Compound, Space group, System, Method, Remark, Result, experimental value
TaVWN₃, "Amm2, #38", uniaxial strain ∥ [001]: +1.2%, DFT (LDA), -, electronic density of states near the Fermi level (within about 0.2 eV) 0.417 states/eV per atom, -
ZrWMo₂Si₄, "Pmm2, #25", -, r2SCAN+rVV10, doubtful: it includes the strain energy of another functional's geometry, formation energy per atom -0.19 eV atom⁻¹, -
Zn₂HfSnO₆, "R3, #146", uniaxial strain ∥ [0001]: -1.5%, HSE06@PBE, -, theoretical bandgap energy 4.32 eV, -
HfZrTi2N4, Pmmm, -, DFT-PBEsol, without LO-TO splitting, ω_max(Γ) 625 cm-1, -
HfZr2Se6, C2/m, +1.6% uniaxial strain along [100], SevenNet-l3i5+D3(BJ) (machine-learned potential), -, cell volume per atom 24.8 Å³/atom, -
half-Heusler TiCoSb, -, -, WC, -, theoretical bandgap energy 1.05 eV, -
PtCo₃Si₄, "Amm2, #38", under +3.38% shear between [100] and [001], DFT-PBEsol, -, mean nearest-neighbour (NN) spacing 2.330 Å; shortest Si–neighbor distance in the first coordination shell 2.296 Å; largest Si–ligand distance in the first coordination shell 2.840 Å, -
NiAl₇, "C2/m, #12", -, DFT-PBEsol, -, shortest Ni–neighbor distance in the first coordination shell 2.583 Å; largest Ni–ligand distance in the first coordination shell 2.822 Å, -
HfZrNi₂Sn₂, "R3m, #160", uniaxial strain ∥ [0001]: -2%, DFT-PBE, -, effective mass of electrons 0.50 m0, -
LiBiO₃, "R-3c, #167", -, SevenNet-l3i5 (machine-learned potential), -, cell volume per atom 12.6 Å³/atom, -
AgAl, "R-3m, #166", initial space group R-3m, DFT (LDA), doubtful, average Fermi velocity 8.573 10⁵ m/s, -
InBN₂, "P3m1, #156", -, r2SCAN+rVV10, doubtful: it includes the strain energy of another functional's geometry, formation energy per atom 0.39 eV atom⁻¹, -
YHfN2, P4/mmm, -, DFT-PBEsol, -, cell volume per atom 12.6 Å³/atom, -
Cr₃CoAg₃O₈, "C2/m, #12", -, PBE+U, -, cell volume per atom 12.9 Å³/atom, -
InRu, Pm-3m, -, PET-OMat-S (machine-learned potential), -, polycrystalline P-wave velocity 4.799 km/s; polycrystalline shear wave velocity 2.516 km/s; ΘD (elastic) 326.3 K, -
Sn2Ge3SiN8, Cm, +1.5% biaxial strain in the (001) plane, DFT-PBEsol, -, lattice parameter a 10.45 Å; lattice constant b 6.031 Å; lattice constant c 6.005 Å; density ρ 6.412 g/cm3; mean nearest-neighbour (NN) spacing 1.963 Å; shortest N–neighbor distance in the first coordination shell 1.906 Å, -
ThV₂H₂, "P6/mmm, #191", -, DFT-PBEsol, -, electronic density of states near the Fermi level (within about 0.2 eV) 0.904 states/eV per atom; VRH shear modulus G 33.88 GPa; Hill Young's modulus EH 93.28 GPa; single-crystal elastic constant C11 165.5 GPa; single-crystal elastic constant C12 109.2 GPa; single-crystal elastic constant C13 107.2 GPa, -
InGa₂AlO₆, "R3, #146", uniaxial strain ∥ [1-100]: +1%, SevenNet-0 (machine-learned potential), -, strain energy per atom 0.699 meV/atom; σ_uniaxial (tensile > 0) 2.121 GPa, -
BiSb₃S₆, -, nanosheet, DFT-PBEsol, -, EA 5.18 eV, -
BaFe₂HfO₆, "P4/mmm, #123", -, DFT-PBEsol, -, formation energy per atom -2.07 eV atom⁻¹, -
MgZn₂O₃, "P3m1, #156", "P3m1-type order, 17% pairs of dissimilar atoms", revPBE, -, theoretical min. direct gap 1.223 eV, "MgZn2O3 (alloy, P63mc): band gap 3.99 eV (film, optical transmission)"
In₂SbAs, "P3m1, #156", -, DFT-r2SCAN, -, theoretical bandgap energy 0.00 eV, "InAs0.50Sb0.50 (alloy, zinc blende, F-43m): band gap 0.11 eV (film, 5 K, magneto-infrared transmission)"
PdAuSn₈, "C222, #21", (001) plane strained biaxially by -1%, DFT-PBE, -, cell volume per atom 25.1 Å³/atom, -
HfTiC₂, "Cmmm, #65", -, DFT (LDA), -, lowest q = 0 optical phonon frequency ν_opt (minus sign if imaginary) -154.8 cm-1, -
Ba₂MgB₆O₁₂, "R-3, #148", at 4.5 gigapascals, HSE06@PBE, -, theoretical min. direct gap 7.770 eV, -
In2Te5, I4/m, -, DFT-PBE, doubtful, effective mass of electrons 0.33 m0, -
L12 ScPt₃, -, -, r2SCAN+rVV10, -, electronic density of states near the Fermi level (within about 0.2 eV) 0.655 states/eV per atom; average Fermi velocity 4.080 10⁵ m/s; VRH shear modulus G 105.2 GPa; Hill Young's modulus EH 273.4 GPa; single-crystal elastic constant C11 331.0 GPa; single-crystal elastic constant C12 175.7 GPa, -
In₂SeS, "P-6m2, #187", -, HSE06@PBE, -, theoretical bandgap energy 1.09 eV, -
PtCo₂Ni, "P3m1, #156", uniaxial strain ∥ [1-100]: -1.6%, PW91, -, net magnetic moment μ 1.13 μB/atom, -
Ga2PSb, R3m, at 8 GPa, PET-MAD-S 1.6 (machine-learned potential), -, lowest q = 0 optical phonon frequency ν_opt (minus sign if imaginary) 50.12 cm-1, -
NbSn₂O₆, "P-3m1, #164", -, MACE-MPA-0 (machine-learned potential), doubtful: it relaxed to a cell whose proportions differ from the given one's by over 8%, cell volume per atom 11.9 Å³/atom, -
In₂Ga₃P₄As, "Imm2, #44", -, revPBE, doubtful: it includes the strain energy of another functional's geometry, formation energy per atom -0.32 eV atom⁻¹, -